wurtzite AlN was studied in r²SCAN, where its volume equals 10.4 Å³/atom. In the lab, it shows a volume of 10.43 Å³/atom (diffraction).
Within r²SCAN, the (001) surface of Y2FeCrO6 (P21/c) is found to have a surface energy of 1.52 J/m2.
ScRhTe (F-43m) was studied in r²SCAN, where its volume equals 20.6 Å³/atom.
Al16Rh7Hf6 (Fm-3m) was studied in r²SCAN, where its bulk modulus equals 158 GPa.
Within QSGW with the vertex, stillwellite-type LaGeBO5 (P3_1) is found to have a band gap by QSGW with the vertex of 8.34 eV and a least direct gap by QSGW with the vertex of 8.38 eV.
Within r²SCAN+U, CaV3O8 (P21/m) is found to have a bulk modulus of 54 GPa.
Within BEEF-vdW, on RPBE's structures, the (130) surface of Ni6Ca3Sb4As2 (Immm) is found to have an adsorption energy of C by BEEF-vdW of 2.65 eV, an adsorption energy of CH3 by BEEF-vdW of 0.93 eV and an adsorption energy of C less that of CH3 by BEEF-vdW of 1.72 eV.
CuSr2O2Br (R-3m) was studied in r²SCAN+rVV10, where its net moment equals 0.00 μB/atom.
TlS (R-3m) was studied in r²SCAN, where its energy of formation equals -0.31 eV/atom. Experiment gives TlS (I4/mcm) a formation enthalpy of -52.72 kJ/mol, or -0.2732 eV/atom (298 K).
Within r²SCAN+rVV10, the (001) surface of Ge2Cl3F (P-1) (remark: edges about 0.4 eV deeper on a face of like energy) is found to have a semilocal electron affinity of 3.21 eV and a semilocal ionisation energy of 6.91 eV.
Within r²SCAN, Ga3IrY3Ge2 (P-62m) is found to have a net moment of 0.00 μB/atom.
Interstitial Fe in MgCdGe2As4 (I-4) was studied in r²SCAN+rVV10, against HSE06's band edges, where its defect's donor level, below the conduction-band bottom equals 0.10 eV and its defect's deepest level, from the nearer band edge equals 0.24 eV.
Within G0W0 with spin-orbit coupling, monoclinic GeP is found to have a computed band gap of 1.21 eV. Experimentally, GeP (C2/m) has a band gap of 0.9 eV.
Within r²SCAN, NiCa16Si7O32 (Cm) is found to have a volume of 13.8 Å³/atom.
The (116) surface of Zn4Hg3Mg8CaS16 (I-4m2) was studied in r²SCAN, where its surface energy equals 0.71 J/m2.
Within r²SCAN, TaNdO4 (P2/c) is found to have a volume of 13.2 Å³/atom. As measured, TaNdO4 (C2/c) has a volume of 13.06 Å³/atom (diffraction).
Al11O15N (P1) was studied in r²SCAN, where its net moment equals 0.00 μB/atom.
Li6Mn2O7 (P-1) was studied in r²SCAN, where its density equals 3.41 g/cm³, its energy above competing phases equals 29 meV/atom and its cohesive energy equals 4.56 eV/atom.
Within r²SCAN+rVV10, the (100) surface of Ca2Sb2S5 (P2_1/c) is found to have a surface energy of 0.43 J/m2.
V (Pm-3n) was studied in r²SCAN, where its net moment equals 0.00 μB/atom.
Hf7MnO16 (P1) was studied in r²SCAN0 (remark: the magnetic order is undecided), where its largest atomic moment equals 2.67 μB, its magnetisation equals 0.13 T and its lead of parallel spins over the best other order equals 0.0 meV per magnetic atom.
Al3ScN4 (Amm2) was studied in r²SCAN, where its net moment equals 0.00 μB/atom.
Within r²SCAN, LaPt7 (Fm-3m) (no spin) is found to have an energy of formation of -0.39 eV/atom.
The (10-11) surface of Pt17GeO36 (P-3m1) was studied in r²SCAN+rVV10 (remark: may be polar), where its surface energy equals 1.79 J/m2.